First-principles data

- half-Heusler TiNiSb: OFR2 heat of formation -0.5 eV per atom
- zinc telluride in F-43m, #216, geometry from r2SCAN plus rVV10 nonlocal correlation: B3LYP calculated minimum direct band gap 2.50 eV [observed: band gap = 2.3 eV (zincblende)]
- V2CAs MAX phase: optB86b-vdW spin magnetic moment μS on the vanadium atom 0.00 μ_B
- skutterudite cobalt triarsenide: r2SCAN+D4 (remark: without LO-TO splitting) top zone-centre optical mode 325 cm-1
- D022 niobium trialuminide: SCAN heat of formation -0.5 eV per atom
- trigonal Te in P3121, on the r2SCAN+rVV10 structure: G0W0@r2SCAN calculated bandgap energy 0.5 eV [observed: band gap = 0.33 eV]
- cubic barium difluoride in Fm-3m, #225: BEEF-vdW, with its ensemble's spread heat of formation -4.1 eV per atom [observed: formation enthalpy = -286.9 kcal/mol (single crystal, 298 K)]
- alpha-MnAs in P63/mmc: DFT (PBE) magnetic moment 1.4 μ_B/atom [observed: saturation moment per atom = 1.8 μB (polycrystal, 2 K, SQUID magnetometry)]
- marcasite-type iron diselenide in Pnnm, #58: HSE06+D3 spin magnetic moment μS on the iron atom 0.00 μ_B
- rock-salt europium monoselenide: DFT (PBE) V/N 28 A^3/atom [observed: volume = 29.66 Å³/atom (diffraction)]
- orthorhombic zinc monoarsenide: vdW-DF2 length of lattice vector a 7.206 Å, b lattice parameter 7.252 Å, unit cell dimension c 7.231 Å [observed: a = 5.679, b = 7.277, c = 7.559 Å (powder, X-ray diffraction, on the paper's own axes)]
- PbFeO(BO3) in Pnma: MS2 elastic stiffness constant C33 151 GPa, elastic stiffness constant C44 87.7 GPa, elastic stiffness constant C66 58.0 GPa